Computed values

According to r2SCAN, Sc6AlInN8 [P2] has a mean distance from In to its 6 nearest neighbours of 2.291 Å and a mean distance from Al to its 6 nearest neighbours of 2.174 Å.
According to PET-MAD-S 1.6 (machine-learned potential), ordered W0.5Mo0.5 [C2/m, No. 12] has a volume of 15.9 Å³ per atom.
According to PBEsol, the (0001) surface of C40 TaSi2 [P6422] (8.7 Å film) has a surface energy of 2.60 J/m².
According to HSE06@PBE, the (100) surface of BaSeS3 [P21/m] (16.3 Å film) has an electron affinity of 3.33 eV.
According to r2SCAN, the OsCa2H6(111) surface [Fm-3m, No. 225] (slab thickness = 8.3 Å) has an ionization potential of 3.90 eV.
According to PBEsol, the GaP(110) surface (slab thickness = 3.8 Å) has an ionization potential of 5.57 eV. When it is measured, the ionisation energy is 5.95 eV ((110) face).
At the PET-OMAD-S (machine-learned potential) level, MoTiGe2Si2 [C2, No. 5] shows a volume of 14.3 Å³ per atom.
At the PET-MAD-S 1.6 (machine-learned potential) level, the (11-20) surface of MgZn3S4 [P3m1] (7.7 Å film) shows a surface energy of 0.51 J/m².